| formula | symmetry | case | theory | remark | result | expt. |
|---|---|---|---|---|---|---|
| zinc-blende InSb | F-43m | (110) surface, 14.1 Å film | PW91 | - | calculated band-gap energy 0.44 eV | bulk InSb (cubic, F-43m): band gap = 0.18 eV (300 K) |
| CuPt-ordered In0.5Ga0.5Sb | - | (11-20) face, 4.5 Å thick film | DFT (LDA) | - | VBM depth below vacuum 4.97 eV | - |
| magnesium zinc cadmium telluride Mg4Zn3CdTe8 | #160 | - | DFT (r2SCAN) | doubtful: it includes the strain energy of another functional's geometry | energy relative to the composition-weighted average of MgCdTe2 and MgZnTe2 in their R3m forms 1.998 meV/atom | - |
| B3 titanium carbide | - | (110) face, 8.3 Å thick film | DFT-PBEsol | doubtful: the gap is so narrow that the bands may be crossed or inverted | calculated min. direct gap 0.335 eV | - |
| ordered CoGe0.5Si0.5 | #4 | (100) face, 13.6 Å thick film | DFT-PBE | - | work function φ 4.50 eV | - |
| wurtzite AlN | P63mc | (11-20) surface, 4.7 Å film | DFT (LDA) | doubtful: it includes the strain energy of another functional's geometry | E_surf 2.64 J/m2 | - |
| GeO8SnTi2 | #71 | - | rigid-ion Morse (force field) | - | GH 130.8 GPa; Hill-averaged Young's modulus 330.4 GPa; maximum zone-centre vibrational frequency of the computational cell 925.9 cm⁻¹; polycrystalline Poisson's ratio ν (Hill average) 0.263; aggregate compressional wave velocity VP 8.655 km s⁻¹; vt (polycrystal) 4.908 km s⁻¹ | - |
| vanadium molybdenum nitride VMoN2 | #164 | - | DFT (LDA) | doubtful: it includes the strain energy of another functional's geometry | formation energy per atom -1.18 eV atom⁻¹ | - |
| ordered InP0.8Sb0.2 | #119 | - | PET-OMat-S (machine-learned potential) | - | mean atomic volume 28.3 Å³/atom | - |
| AsGa3Sb2 | #119 | (100) face, 6.3 Å thick film | PBEsol+D3(BJ) | - | VBM depth below vacuum 4.58 eV | - |
| ordered Ge2.5Si0.5N4 | #216 | neutral N monovacancy (next to 4 Ge), pure-element reservoirs, 28-atom supercell | DFT-PBEsol | - | defect formation energy 2.40 eV | - |
| indium scandium aluminum oxide InScAl2O6 | #14 | (010) face, 10.3 Å thick film | DFT (LDA) | doubtful: it includes the strain energy of another functional's geometry | E_surf 1.03 J/m2 | - |
| niobium titanium molybdenum sulfide Nb2TiMoS8 | #6 | - | GFN1-xTB (tight binding) | - | density of states N(E) averaged over approximately EF ± 0.4 eV 1.106 states/eV per atom; maximum zone-centre vibrational frequency of the computational cell 346.4 cm⁻¹ | - |
| barium tin germanide BaSnGe2 | #63 | (001) face, 5.2 Å thick film | revPBE+D3(BJ) | doubtful | density of states at the Fermi energy 0.596 states/eV per atom | - |
| ordered Zn0.5Cd0.5Se | #156 | - | DFT-PBE | - | calculated width of the largest electronic gap close to EF 0.620 eV; calculated HOMO-LUMO gap 0.620 eV | Zn0.5Cd0.5Se (alloy, F-43m): band gap = 2.1 eV (experimental value quoted from Adachi's 2009 compilation) |
| Ag3CuOS | #160 | - | MACE-MPA-0 (machine-learned potential) | - | vt (polycrystal) 0.950 km s⁻¹; Debye temperature derived from elastic moduli 117.1 K | - |
| P | - | Sb substituting for P in a sheet, 12.5% Sb | WC | doubtful | VBM depth below vacuum 5.83 eV | - |
| potassium tantalum niobium oxide K2TaNbO6 | #225 | - | DFT-PBEsol | - | bulk modulus K 197 GPa | - |
| mercury phosphide HgP4 | #14 | - | optB86b-vdW | doubtful: it includes the strain energy of another functional's geometry | formation energy per atom 0.07 eV atom⁻¹ | - |
| SeTe | #123 | (110) face, 17.2 Å thick film | DFT-PBEsol | doubtful | density of states N(E) averaged over approximately EF ± 0.2 eV 0.594 states/eV per atom | - |
| intermetallic RuIr | #187 | - | DFT-PBEsol | - | density of states N(E) averaged over approximately EF ± 0.2 eV 0.862 states/eV per atom; ⟨vF⟩ 5.624 10⁵ m/s | - |
| HfTiMo2Si4 | Pmm2 | - | PET-OMAD-S (machine-learned potential) | - | GH 71.51 GPa; Hill-averaged Young's modulus 185.4 GPa; polycrystalline Poisson's ratio ν (Hill average) 0.296 | - |
| Ga8PN5As2 | Imm2 | - | DFT-PBEsol | - | calculated density 5.638 g/cc; avg. NN distance rNN 2.063 angstrom; lattice constant a 6.880 angstrom; cell parameter along the b axis 6.992 angstrom; lattice parameter c 9.902 angstrom; mean P–neighbor distance (4 nearest neighbors) 2.274 angstrom | - |
| titanium diselenide (TiSe2) | - | 2D sheet | DFT (LDA) | - | density of states N(E) averaged over approximately EF ± 0.4 eV 0.382 states/eV per atom | - |